Calculated properties

| formula | space group | functional | theoretical min. direct gap [eV] | measured |
|---|---|---|---|---|
| rubidium sodium oxide (RbNaO) | P4/nmm | HSE06 | 3.94 | - |
| ScAlCO | R-3m | PBEsol | 1.27 | - |
| BaP3 | C2/m | HSE06 | 1.29 | - |
| TiNF | Imma | HSE06 | 2.28 | - |
| vanadium oxide (V2O5) | P4/nmm | HSE06 | 2.36 | V2O5 (Pmmn): smallest direct gap 2.3 eV (powder, diffuse reflectance) |
| BAsO3 | P2_1 | HSE06 | 5.84 | - |
| CaBrCl | Pmn21 | HSE06 | 5.98 | - |
| potassium sodium chloride (KNa4Cl5) | I4/m | HSE06 | 6.51 | - |
| Bi2IBr | C2/m | HSE06 | 1.38 | BiBr0.5I0.5 (alloy, C2/m): band gap 0.1 eV (77 K, laser ARPES on cleaved) |
| sodium cadmium oxide (Na6CdO4) | P4_2/nmc | r2SCAN | 1.93 | - |
| barium calcium fluoride (Ba2CaF6) | Immm | HSE06 | 8.71 | - |
| Ba3In2O5Cl2 | I4/mmm | r2SCAN | 2.95 | - |